Task: estimate the AM05 result for BaCu4La (P6/mmm).
Answer: calculated band-gap energy 0.00 eV

Q: What does HSE06+D3(BJ) give for ClF5 (chlorine(V) fluoride) (Cmc2_1)?
A: The calculated band-gap energy is 5.79 eV.

Q: What does r²SCAN give for Ge3Hf2Mn3Sc (Amm2)?
A: The calculated band-gap energy is 0.00 eV.

Q: What does HSE06 give for In2LiRu (Fm-3m)?
A: The calculated band-gap energy is 0.00 eV.

Q: What does LDA give for CaMg2N2 (calcium magnesium nitride) (P-3m1) ([0001] axis strained by -2.25%, remaining dimensions unchanged)?
A: The calculated band-gap energy is 2.31 eV.
In the lab, unstrained CaMg2N2 (trigonal P-3m1) shows a band gap of 3.2 eV (powder, 300 K, diffuse reflectance).

Task: estimate the HSE06 result for bcc indium metal.
Answer: calculated band-gap energy 0.00 eV
Experiment gives In (phase not stated) a band gap of 0 eV (a metal, no gap).

Task: estimate the PBEsol result for BSb (P63mc).
Answer: calculated band-gap energy 0.73 eV

Q: What does HISS+SOC give for AuCuZr2 (P4/mmm) (remark: doubtful: it relaxed to a cell whose proportions differ from the given one's by over 8%)?
A: The calculated band-gap energy is 0.00 eV.

Q: What does HSE06 give for ordered Mg0.25Hg0.5Zn0.25Te (Pmm2) (with the lattice vectors of CdHg2ZnTe4)?
A: The calculated band-gap energy is 1.09 eV.

Task: estimate the HSE06 result for GeO4Ti (Cmmm) (under 15 GPa pressure).
Answer: calculated band-gap energy 3.01 eV

Q: What does SCAN+rVV10 give for Ba2CaS3 (P-3m1)?
A: The calculated band-gap energy is 2.43 eV.

Q: What does WC give for zinc blende cadmium(II) sulfide (F-43m)?
A: The calculated band-gap energy is 0.92 eV.
Experiment gives it a band gap of 2.42 eV (sphalerite, 298 K).